Simulation summary

Within r2SCAN, NbTa2P in Cmcm is found to have a shear elastic modulus of 98.7 GPa, a Young's modulus (Y) of 258 GPa, a Poisson's ratio (μ) of 0.31, a density ρ of 12.3 g cm⁻³, an incompressibility K of 220 GPa and a universal anisotropy of 0.21.

MoO2(NO3)2 in P21/c was studied in r2SCAN+rVV10, where its shear elastic modulus equals 6.0 GPa, its Young's modulus (Y) equals 15.2 GPa, its Poisson's ratio (μ) equals 0.28, its density ρ equals 2.89 g cm⁻³, its incompressibility K equals 10.4 GPa and its universal anisotropy equals 2.5.

CaCu5-type SrCu5 in P6/mmm was studied in r2SCAN, where its shear elastic modulus equals 33.8 GPa, its Young's modulus (Y) equals 90.3 GPa, its Poisson's ratio (μ) equals 0.34, its density ρ equals 7.16 g cm⁻³, its incompressibility K equals 90.7 GPa and its universal anisotropy equals 0.22.

Within r2SCAN+U, CaFeP2O7 in P-1 is found to have a shear elastic modulus of 35.5 GPa, a Young's modulus (Y) of 92.5 GPa, a Poisson's ratio (μ) of 0.30, a density ρ of 3.31 g cm⁻³, an incompressibility K of 75.2 GPa and a universal anisotropy of 3.1.

Within r2SCAN, yttrium polyphosphate (YP3O9) in P21/m is found to have a shear elastic modulus of 24.1 GPa, a Young's modulus (Y) of 63.2 GPa, a Poisson's ratio (μ) of 0.31, a density ρ of 2.88 g cm⁻³, an incompressibility K of 52.7 GPa and a universal anisotropy of 3.0.

Experimentally, Cs2Te (Pnma) has a density of 4.3 g/cm³ (pycnometric). Within r2SCAN+rVV10, dicesium telluride (Cs2Te) in Pnma is found to have a shear elastic modulus of 4.6 GPa, a Young's modulus (Y) of 11.8 GPa, a Poisson's ratio (μ) of 0.29, a density ρ of 4.48 g cm⁻³, an incompressibility K of 6.0 GPa and a universal anisotropy of 3.3.

Within r2SCAN+rVV10, Sr2GeP2 in P21/c is found to have a shear elastic modulus of 31.3 GPa, a Young's modulus (Y) of 77.1 GPa, a Poisson's ratio (μ) of 0.23, a density ρ of 4.00 g cm⁻³, an incompressibility K of 47.4 GPa and a universal anisotropy of 0.65.

GaZn2CoBa in P4/mmm was studied in r2SCAN, where its shear elastic modulus equals 38.7 GPa, its Young's modulus (Y) equals 96.4 GPa, its Poisson's ratio (μ) equals 0.25, its density ρ equals 6.28 g cm⁻³, its incompressibility K equals 63.2 GPa and its universal anisotropy equals 2.3.

Experiment gives GaF3 (R-3c) a bulk modulus of 28 GPa (powder, angle-dispersive X-ray diffraction up to 10 GPa). Experiment gives GaF3 (trigonal, R-3c) a density of 4.47 g/cm³ (heated in F2 at 630 C). Within r2SCAN, gallium(III) fluoride (GaF3) in Cmcm is found to have a shear elastic modulus of 48.1 GPa, a Young's modulus (Y) of 108 GPa, a Poisson's ratio (μ) of 0.12, a density ρ of 3.90 g cm⁻³, an incompressibility K of 46.6 GPa and a universal anisotropy of 1.2.

Within r2SCAN, SnAgPr in P63mc is found to have a shear elastic modulus of 41.3 GPa, a Young's modulus (Y) of 104 GPa, a Poisson's ratio (μ) of 0.26, a density ρ of 7.87 g cm⁻³, an incompressibility K of 69.8 GPa and a universal anisotropy of 0.22.

Within r2SCAN, L12 Pt3Sn in Pm-3m is found to have a shear elastic modulus of 64.3 GPa, a Young's modulus (Y) of 176 GPa, a Poisson's ratio (μ) of 0.37, a density ρ of 17.9 g cm⁻³, an incompressibility K of 222 GPa and a universal anisotropy of 0.24.

Nb2ZrB4 in Immm was studied in r2SCAN, where its shear elastic modulus equals 218 GPa, its Young's modulus (Y) equals 512 GPa, its Poisson's ratio (μ) equals 0.17, its density ρ equals 6.96 g cm⁻³, its incompressibility K equals 262 GPa and its universal anisotropy equals 0.11.

In experiments on LiInMo2O8 (phase not stated), the density is 4.21 g/cm³ (single crystal). lithium indium double molybdate (LiInMo2O8) in C2/c was studied in r2SCAN, where its shear elastic modulus equals 55.7 GPa, its Young's modulus (Y) equals 145 GPa, its Poisson's ratio (μ) equals 0.30, its density ρ equals 5.35 g cm⁻³, its incompressibility K equals 121 GPa and its universal anisotropy equals 0.18.

Within r2SCAN+rVV10, ZrLa2CaAs4 in P2/m is found to have a shear elastic modulus of 47.1 GPa, a Young's modulus (Y) of 117 GPa, a Poisson's ratio (μ) of 0.24, a density ρ of 5.69 g cm⁻³, an incompressibility K of 76.3 GPa and a universal anisotropy of 0.81.

Ga9Zn2Y3 in Immm was studied in r2SCAN, where its shear elastic modulus equals 46.6 GPa, its Young's modulus (Y) equals 117 GPa, its Poisson's ratio (μ) equals 0.26, its density ρ equals 6.61 g cm⁻³, its incompressibility K equals 81.4 GPa and its universal anisotropy equals 0.15.

Ag6YF12 in R-3 was studied in r2SCAN, where its shear elastic modulus equals 12.6 GPa, its Young's modulus (Y) equals 35.5 GPa, its Poisson's ratio (μ) equals 0.40, its density ρ equals 5.52 g cm⁻³, its incompressibility K equals 58.6 GPa and its universal anisotropy equals 0.40.

When Ga3Pu (Ni3Sn type, P63/mmc) is measured, the density is 9.48 g/cm³ (X-ray). Within r2SCAN, Ga3Pu in R-3m is found to have a shear elastic modulus of 45.4 GPa, a Young's modulus (Y) of 113 GPa, a Poisson's ratio (μ) of 0.25, a density ρ of 9.69 g cm⁻³, an incompressibility K of 74.8 GPa and a universal anisotropy of 0.18.

Sn2Mg6Si in Immm was studied in r2SCAN, where its shear elastic modulus equals 39.8 GPa, its Young's modulus (Y) equals 94.3 GPa, its Poisson's ratio (μ) equals 0.18, its density ρ equals 3.14 g cm⁻³, its incompressibility K equals 49.6 GPa and its universal anisotropy equals 0.03.

HgCs4As2 in R-3m was studied in r2SCAN+rVV10, where its shear elastic modulus equals 5.6 GPa, its Young's modulus (Y) equals 14.9 GPa, its Poisson's ratio (μ) equals 0.33, its density ρ equals 4.52 g cm⁻³, its incompressibility K equals 14.2 GPa and its universal anisotropy equals 0.97.

Ti6Co2Ni in Fmmm was studied in r2SCAN, where its shear elastic modulus equals 74.5 GPa, its Young's modulus (Y) equals 190 GPa, its Poisson's ratio (μ) equals 0.28, its density ρ equals 5.92 g cm⁻³, its incompressibility K equals 142 GPa and its universal anisotropy equals 0.20.

Within r2SCAN, Sr2Sc2O5 in P4/mmm is found to have a shear elastic modulus of 36.4 GPa, a Young's modulus (Y) of 99.5 GPa, a Poisson's ratio (μ) of 0.36, a density ρ of 4.41 g cm⁻³, an incompressibility K of 119 GPa and a universal anisotropy of 11.

Y6SeO12 in R-3 was studied in r2SCAN, where its shear elastic modulus equals 74.2 GPa, its Young's modulus (Y) equals 192 GPa, its Poisson's ratio (μ) equals 0.29, its density ρ equals 5.33 g cm⁻³, its incompressibility K equals 156 GPa and its universal anisotropy equals 0.07.

InAuCuPd in Pmmm was studied in r2SCAN, where its shear elastic modulus equals 35.7 GPa, its Young's modulus (Y) equals 98.9 GPa, its Poisson's ratio (μ) equals 0.38, its density ρ equals 12.5 g cm⁻³, its incompressibility K equals 142 GPa and its universal anisotropy equals 1.2.

Zn3Rh2 in P4/m was studied in r2SCAN, where its shear elastic modulus equals 68.0 GPa, its Young's modulus (Y) equals 180 GPa, its Poisson's ratio (μ) equals 0.32, its density ρ equals 9.92 g cm⁻³, its incompressibility K equals 168 GPa and its universal anisotropy equals 1.1.